Calculated properties

At the SCAN level, ZnBeSeTe [Pmm2] (+3.6% strain along the [001] axis, no transverse cell relaxation) shows a theoretical smallest direct gap of 1.816 eV.

According to HSE06, SnAg3F7 [Cm] (at p = 4 GPa) has a theoretical smallest direct gap of 2.529 eV.

At the rev-vdW-DF2 level, In2Al2AsSb3 [Pmm2] (on the lattice of In2Ga2AsSb3) shows a theoretical smallest direct gap of 0.246 eV.

At the r2SCANh level, SnLaN2I [P2_1/m] (at p = 2 GPa) shows a theoretical smallest direct gap of 2.492 eV.

According to PBEsol, calcite-type GaBO3 (ε_[0001] = -0.8%, uniaxial) has a theoretical smallest direct gap of 4.210 eV.

At the HISS level, In6PSb5 [Pmm2] shows a theoretical smallest direct gap of 0.481 eV.

According to DSH, CdLiCsSe2 [I-4m2] (lattice fixed to that of CsLiCdS2) has a theoretical smallest direct gap of 3.473 eV.

According to PBE0-1/3, CaGe4O9 [C2] ((010) biaxial strain, ε = -1%) has a theoretical smallest direct gap of 6.843 eV.

At the HISS level, ZnPbSe2 [Pmn2_1] (lattice fixed to that of HgZnSe2) (remark: doubtful: a control may not isolate what it is meant to, or may not be quite as described) shows a theoretical smallest direct gap of 1.873 eV.

According to r2SCAN+rVV10, 2H-SiC [P6_3mc] has a theoretical smallest direct gap of 4.461 eV. Measurements on SiC (cubic, F-43m) find a smallest direct gap of 6.0 eV (300 K).

According to HISS, ordered InP0.5Sb0.5 [R3m] has a theoretical smallest direct gap of 0.256 eV.

At the DD-r2SCANH level, Sr4Po3S [Pm-3m] shows a theoretical smallest direct gap of 3.023 eV.

According to DD-PBE0, GaAlB2N4 [Amm2] (+1.6% biaxial strain in the (001) plane, other dimensions held) has a theoretical smallest direct gap of 4.663 eV.

According to HSEsol, BaHfAs2O8 [C2/m] (at 4 GPa) has a theoretical smallest direct gap of 5.980 eV.

According to HSEsol, Al2SSe2 [Cm] has a theoretical smallest direct gap of 2.186 eV.

According to evGW@r2SCAN, MoGaO4F [P4/nmm] (at p = 12 GPa) has a theoretical smallest direct gap of 6.619 eV.

At the HSE12s level, ordered Mg0.4Zn0.6Te [I-4m2] (ε_[110] = +0.75%, uniaxial) shows a theoretical smallest direct gap of 2.513 eV.

At the LDA level, ordered Mg0.2Zn0.8S [I-4m2] shows a theoretical smallest direct gap of 2.285 eV.

At the DD-RSH-CAM level, CdSiN2 [I-42d] shows a theoretical smallest direct gap of 4.004 eV.

At the r2SCAN level, α-quartz SiO2 [P3_221] shows a theoretical smallest direct gap of 6.875 eV. As measured, SiO2 (P42/mnm) has an optical gap of 8.75 eV (single crystal, 290 K, optical absorption threshold).

At the PBEsol+D3 level, ordered Cs0.5Na0.5AgSe [P-3m1] shows a theoretical smallest direct gap of 0.168 eV.

At the HSE06 level, In2BiLaO6 [Imm2] shows a theoretical smallest direct gap of 4.125 eV.

At the DD-RSH-CAM+SOC level, MgBa2O2I2 [I4/mmm] shows a theoretical smallest direct gap of 5.448 eV.

According to DD-r2SCANH, SnPbBa2Se3S [Pm] has a theoretical smallest direct gap of 2.135 eV.